First-principles data

Within optPBE-vdW, BaHfV2O8 [P-3m1] is found to have a mean atomic volume of 17 Å^3/atom.
ordered In0.8Al0.2As [Cm] was studied in SG4, where its mean atomic volume equals 27 Å^3/atom.
Within MS2, TaWNbC3 [P3m1] is found to have a mean atomic volume of 11 Å^3/atom.
vacancy-ordered double perovskite Rb2SnCl6 [Fm-3m] was studied in AM05, where its mean atomic volume equals 31 Å^3/atom. Measurements on Rb2SnCl6 (Fm-3m) find a volume of 28.94 Å³/atom (diffraction).
HgCd4Te5 [R3m] was studied in Stillinger-Weber (force field), where its mean atomic volume equals 34 Å^3/atom.
ordered MgSn0.75Ge0.25As2 [P1] was studied in hybrid DFT (HSE06), where its mean atomic volume equals 27 Å^3/atom.
W5Mo [C2/m] (+2.4% biaxial strain in the (100) plane) was studied in DFT (r2SCAN), where its mean atomic volume equals 16 Å^3/atom.
Within SevenNet-0 (machine-learned potential), Nb2HfTaC2N2 [C2/m] is found to have a mean atomic volume of 11 Å^3/atom.
Within DFT (LDA), AlB2 [P6/mmm] (uniaxial strain ε = -2% along [1-100]) is found to have a mean atomic volume of 8 Å^3/atom.
Zr8W [I4/mmm] (ε_biax = +1% in the (001) plane) was studied in PET-MAD-S 1.6 (machine-learned potential), where its mean atomic volume equals 23 Å^3/atom.
Within MACE-MPA-0 (machine-learned potential), Mg3La3NiPd2 [P-62m] (ε_biax = +1% in the (10-10) plane) is found to have a mean atomic volume of 24 Å^3/atom.
Within vdW-DF-C09, trigonal BaSi2 (uniaxial strain ε = -0.8% along [11-20]) is found to have a mean atomic volume of 25 Å^3/atom. As measured, unstrained BaSi2 (P-3m1) has a volume of 25.20 Å³/atom (diffraction).
Within MACE-MPA-0 (machine-learned potential), Cd6SiO8 [Fm-3m] (at 2 GPa) is found to have a mean atomic volume of 13 Å^3/atom.
Within PET-OMAD-S (machine-learned potential), Cu4ZnAl [C2/m] is found to have a mean atomic volume of 12 Å^3/atom.
Nb3VCr2Co2 [Cmmm] was studied in PET-OMat-S (machine-learned potential), where its mean atomic volume equals 14 Å^3/atom.
Ir8AgAu [P2/m] was studied in DFT (r2SCAN), where its mean atomic volume equals 15 Å^3/atom.
Within DFT (PBEsol), Ti5Te4 [I4/m] (ε_biax = +1.6% in the (100) plane) is found to have a mean atomic volume of 21 Å^3/atom. In the lab, unstrained Ti5Te4 (I4/m) shows a volume of 21.65 Å³/atom (diffraction).
Within DFT (PBEsol), SrCu2O2 [I4_1/amd] (ε_biax = +2% in the (001) plane) is found to have a mean atomic volume of 15 Å^3/atom.
Mg3Cu4Sn [I4/mmm] was studied in DFT (PBEsol), where its mean atomic volume equals 15 Å^3/atom.
LaFe2Ga [P6_3/mmc] was studied in DFT (r2SCAN), where its mean atomic volume equals 20 Å^3/atom.
Sr2Pd3ZnGe4 [P-4m2] (uniaxial strain ε = -0.5% along [001]) was studied in PET-OMat-S (machine-learned potential), where its mean atomic volume equals 20 Å^3/atom.
La4BiAs2Te [P2/m] was studied in DFT (PBEsol), where its mean atomic volume equals 31 Å^3/atom.
C3H20Cl2N2O5Pt [P-1] (at 1 GPa) was studied in MACE-MPA-0+D3(BJ) (machine-learned potential), where its mean atomic volume equals 9 Å^3/atom. As measured, C3H20Cl2N2O5Pt (P-1) at ambient pressure has a volume of 9.32 Å³/atom (150 K, diffraction).
CaNiO [P42/mmc] was studied in DFT (r2SCAN), where its mean atomic volume equals 14 Å^3/atom.